Calculated properties

Task: estimate the r2SCAN+rVV10 result for AgIn3 (Immm) (remark: doubtful).
Answer: mean Fermi velocity 11.51 10⁵ m/s

Q: What does SCAN give for Ti4CoAlN2 (P-6m2) (+3% uniaxial strain along [0001], other dimensions held)?
A: The density of states within about 0.2 eV of the Fermi level is 0.775 states/eV per atom.

Task: estimate the PBEsol result for ordered CuGa0.5Al0.5O2 (P-3m1).
Answer: elastic constant C33 539.1 GPa, elastic constant C44 33.43 GPa, Poisson's ratio (Hill average) 0.321, longitudinal speed of sound in a polycrystal 6.845 km/s, transverse speed of sound in a polycrystal 3.511 km/s and elastic Debye temperature 535.9 K

Q: What does PBEsol give for Hf4WSi5 (R-3m) (under 9 GPa pressure)?
A: The lattice constant a is 3.632 Å, the lattice constant c is 44.42 Å, the density is 10.19 g/cm³, the mean distance to the nearest neighbour is 2.553 Å, the shortest distance from W to its first shell of neighbours is 2.455 Å and the longest distance from W to its first shell of neighbours is 2.455 Å.

Task: estimate the SCAN result for WCrSe6 (P4/mmm) (remark: doubtful: it includes the strain energy of another functional's geometry).
Answer: formation energy 0.25 eV per atom

Task: estimate the GFN1-xTB (tight binding) result for TiO2 (P3121) (+3.6% biaxial strain parallel to (0001)).
Answer: energy relative to the unstrained cell 8.032 meV/atom and mean in-plane stress, positive in tension 2.094 GPa

Task: estimate the r2SCAN result for Li2InAlSe4 (I-4).
Answer: calculated smallest direct gap 2.779 eV

Q: What does r2SCAN give for InAl2P2As (P3m1)?
A: The electron effective mass is 0.35 electron masses.

Task: estimate the HSE06@PBE result for In3P2As (Cm).
Answer: calculated band gap 0.92 eV

Task: estimate the PBE+D3(BJ) result for PtSeTe (P3m1).
Answer: density of states within about 0.2 eV of the Fermi level 0.336 states/eV per atom, mean Fermi velocity 5.388 10⁵ m/s, shear modulus (Hill average) 41.34 GPa, Young's modulus (Hill average) 104.8 GPa, elastic constant C11 174.5 GPa and elastic constant C12 59.84 GPa

Q: What does CHGNet 0.3.0+D3(BJ) (machine-learned potential) give for hexagonal K3Bi (P63/mmc)?
A: The lowest optical phonon at the zone centre (negative if imaginary) is 26.57 cm⁻¹.

Task: estimate the PET-MAD-S 1.6 (machine-learned potential) result for BiGa4AlN6 (P3m1) (remark: without LO-TO splitting).
Answer: highest zone-center phonon 731 cm⁻¹

Q: What does PBE+D3 give for AgCuS (Cmcm) (+2.25% biaxial strain parallel to (100))?
A: The calculated band gap is 0.00 eV.
Measurements on unstrained AgCuS (room-temperature orthorhombic (beta), Cmc21) find a band gap of 0.9 eV (optical diffuse reflectance).

Task: estimate the PET-MAD-S 1.6 (machine-learned potential) result for ordered Cd0.5Zn0.5Te (I-42d).
Answer: energy relative to the P-4m2 structure -5.94 meV/atom

Task: estimate the PBE result for ordered CdS0.5Te0.5 (P4/mmm).
Answer: density of states within about 0.2 eV of the Fermi level 0.222 states/eV per atom and mean Fermi velocity 4.951 10⁵ m/s

Task: estimate the PBE+D3(BJ) result for O1-NiO2 (P-3m1) (+0.75% biaxial strain in the (0001) plane).
Answer: volume 10.1 Å³ per atom

Task: estimate the PBE result for ScSn2BiO6 (Imm2) (under 4 GPa pressure).
Answer: longest distance from O to its first shell of neighbours 2.204 Å and change in volume -5.491 %

Q: What does LDA give for PbAg2ZrTe4 (Cmm2)?
A: The calculated band gap is 0.98 eV.

Q: What does PBEsol give for RuCo2Si6 (P-3m1)?
A: The formation energy is -0.49 eV per atom.

Q: What does B3LYP give for Hf3SnO8 (P-43m)?
A: The calculated band gap is 6.02 eV.

Q: What does PBE give for BaSr2Ti3O9 (P-3m1) (-1% biaxial strain parallel to (0001))?
A: The strain normal to the (0001) plane is 0.592 %.

Q: What does PBE give for CsSnF3 (Pm-3m)?
A: The hole mass (harmonic mean over directions) is 0.212 m_e.

Task: estimate the PBEsol result for ordered Sn0.125Si0.375Ge0.5 (Pmm2) (-4.5% biaxial strain parallel to (001)).
Answer: volume 21.6 Å³ per atom

Q: What does PET-MAD-S 1.6 (machine-learned potential) give for ordered Hf0.5Zr0.5N (P-6m2) (-1.5% biaxial strain parallel to (0001))?
A: The energy relative to the unstrained cell is 8.604 meV/atom and the mean in-plane stress, positive in tension is -7.971 GPa.